Benchmark for Na5CoO4 (Pbca)

Volume. Calculations give 13.53 Å³/atom with r2SCAN+U. Measurements give 14.00 Å³/atom (diffraction).